Simulation summary

Calculations on Cs₂KAgF₆ (#225) with PBEsol yield an energy of formation of -2.11 eV per atom.
With PBEsol, we obtain for LiGaO2 (P41212) a density of 4.022 g/cm³, a mean distance to the nearest neighbour of 1.863 Å, a lattice constant a of 5.301 Å, a lattice constant c of 6.386 Å and a mean distance from the Ga site to its 4 nearest neighbours of 1.852 Å. In the lab, LiGaO2 (orthorhombic, class 2mm, Pna21) shows a density of 4.19 g/cm³.
Calculations on a 2D sheet of Zr₂S₂SeTe with PBE yield an ionization potential of 4.98 eV.
With PBE+D3(BJ), we obtain for Na₂BiSbO₆ (#146) (remark: doubtful) a hole mass (harmonic mean over directions) of 5.700 m_e.
Calculations on Mo₅TiN₆ (#164) (constrained to the Hf₅TiN₆ lattice) with LDA yield a density of states within about 0.4 eV of the Fermi level of 0.793 states/eV per atom.
With PBEsol, we obtain for a 2D sheet of FeAu₂SiS₄ a net moment of 0.50 μB per atom.
Calculations on InAl₂BN₄ (#6) with rSCAN (remark: doubtful: it includes the strain energy of another functional's geometry) yield an energy of formation of -0.84 eV per atom.
Calculations on LiPbAlP₂ (#47) with LDA yield an energy of formation of -0.04 eV per atom.
With PW91, we obtain for Ag (silver) a density of states within about 0.2 eV of the Fermi level of 0.262 states/eV per atom and a mean Fermi velocity of 14.26 10⁵ m/s.
With PBEsol+D3, we obtain for MgZn₃O₄ (#156) ((0001) biaxial strain, ε = -0.8%) a volume of 11.6 Å³ per atom.
With PBE+U, we obtain for SrCa₂Fe₂O₅ (#71) a net moment of 0.00 μB per atom.
Calculations on Cd₂SSe (#115) (+2.4% [100]/[001] shear strain) with PBEsol yield a theoretical smallest direct gap of 0.655 eV.
With MACE-MPA-0 (machine-learned potential), we obtain for Ge₂STe (#8) ((100) biaxial strain, ε = -0.75%) an energy relative to the unstrained cell of 0.589 meV/atom and a mean in-plane stress, positive in tension of -0.500 GPa.
Calculations on CdIn (Pmmn) (-3% biaxial strain in the (001) plane) with PBEsol yield a longest distance from In to its first shell of neighbours of 3.596 Å and a strain normal to the (001) plane of 6.437 %.
Calculations on AgCuSn2 (Pmm2) (on the lattice of AgCuAl2) with PBEsol yield a mean distance to the nearest neighbour of 2.655 Å and a mean distance from the Sn site to its 12 nearest neighbours of 2.759 Å.
Calculations on zinc-blende InP (F-43m) with optB88-vdW (remark: without LO-TO splitting) yield a top optical phonon of 286 cm⁻¹. Measurements on InP (F-43m) find a highest zone-centre phonon of 306.9 cm⁻¹ (zinc blende (B3), confocal micro-Raman).
Calculations on LiIn (#221) with PBE+SOC yield a mean Fermi velocity of 11.87 10⁵ m/s.
With PBEsol, we obtain for ZrGeO₄ (zirconium germanate) (#119) (remark: doubtful) a hole mass (harmonic mean over directions) of 5.438 m_e.
With PBE0@PBE, we obtain for WO₃ (tungsten trioxide) (#129) a theoretical smallest direct gap of 2.830 eV. Experimentally, WO3 (P21/c) has a smallest direct gap of 3.5 eV (direct optical gap, photoelectrochemical).
With LDA, we obtain for Cu₂Ga₂HfSnO₈ (#44) (constrained to the Cu₂In₂HfSnO₈ lattice) a net moment of 0.03 μB per atom.
Calculations on GeTi₂SnO₆ (#123) with PBEsol (remark: without LO-TO splitting) yield a top optical phonon of 766 cm⁻¹.
With LDA, we obtain for YLuO3 (P21/m) a mean electron mass of 0.84 electron masses.
With PBE, we obtain for hcp copper a volume of 12.2 Å³ per atom. Experimentally, Cu (Fm-3m) has a volume of 11.79 Å³/atom (293 K, diffraction).
Calculations on LiScSTe (#25) ((001) biaxial strain, ε = -3%) with PBEsol yield an energy relative to the unstrained cell of 16.21 meV/atom and a mean in-plane stress, positive in tension of -3.902 GPa.
With CHGNet 0.3.0 (machine-learned potential), we obtain for a 2D sheet of Bi₂Se₂Te (in-plane strain: -0.8%, biaxial) (remark: without LO-TO splitting) a top optical phonon of 107 cm⁻¹.
Calculations on Ru₃PtPdNi (#25) with r2SCAN yield a density of states within about 0.2 eV of the Fermi level of 1.412 states/eV per atom.
Calculations on SrAl₂B₂S₇ (#155) with rSCAN yield a volume of 26.7 Å³ per atom.
With rev-vdW-DF2, we obtain for Ir₃Al (#221) (constrained to the Ir₃In lattice) (remark: without LO-TO splitting) a top optical phonon of 186 cm⁻¹.
With PBE+D3(BJ), we obtain for HfPtSe2Te2 (P2/m) (at 4 GPa) a theoretical band gap of 0.00 eV.
Calculations on CuIn₂ (#164) with PET-OMat-S (machine-learned potential) yield a volume of 21.0 Å³ per atom.
Calculations on Ta₂SiN (#123) with PBE yield a volume of 14.0 Å³ per atom.
Calculations on CaPbF4 (R-3m) with PBEsol yield a hole mass (harmonic mean over directions) of 5.188 m_e.